According to MACE-MPA-0 (machine-learned potential), Cu3AsSeS3 [Amm2] has a formation enthalpy of -0.2 eV/atom. According to DFT (PBEsol), LaSb [P63/mmc] has a formation enthalpy of -1.1 eV/atom. Experiment gives LaSb (Fm-3m) a formation enthalpy of -261.1 kJ/mol (300 K, direct-reaction isoperibol calorimetry). According to SOGGA, ZrRh6Au2 [Immm, #71] has a formation enthalpy of -0.2 eV/atom. At the AM05 level, Zr4Pt7Ge6 [Im-3m, #229] (remark: doubtful: it includes the strain energy of another functional's geometry) shows a formation enthalpy of -0.8 eV/atom. According to rVV10, C12H14Cl2N2O8 [P-1, #2] has a formation enthalpy of -0.1 eV/atom. At the MACE-MPA-0 (machine-learned potential) level, Zr2Ni2GeSb [I-42d] shows a formation enthalpy of -0.7 eV/atom. At the r2SCAN meta-GGA level, ZrRuFeGe [F-43m, #216] shows a formation enthalpy of -0.4 eV/atom. According to MACE-MPA-0 (machine-learned potential), Ti3Cr2 [R-3m, #166] has a formation enthalpy of 0.0 eV/atom. According to r2SCAN meta-GGA, BaZn2Si [R3m, #160] has a formation enthalpy of -0.2 eV/atom. According to DFT-LDA, Ag2CdBr2I2 [P1, #1] has a formation enthalpy of -0.7 eV/atom. According to DFT-LDA, SrLiP [P6_3/mmc, #194] has a formation enthalpy of -1.1 eV/atom. At the r²SCAN+rVV10 level, HNiS2 [Pmn2_1, #31] (remark: doubtful: it includes the strain energy of another functional's geometry) shows a formation enthalpy of -0.4 eV/atom. At the HSE06 hybrid DFT level, B2 PdCu (remark: doubtful: it includes the strain energy of another functional's geometry) shows a formation enthalpy of -0.2 eV/atom. In experiments on PdCu (Pm-3m), the formation enthalpy is -25.3 kJ/mol. According to DFT (PBEsol), In3GaSb4 [I2_12_12_1, #24] has a formation enthalpy of -0.1 eV/atom. At the DFT (PBEsol) level, Fr5BrClI3 [P1, #1] (ordered, space group P1, 40% unlike pairs) shows a formation enthalpy of -1.7 eV/atom. According to r2SCAN meta-GGA, SnC6Si [Amm2] has a formation enthalpy of 0.7 eV/atom.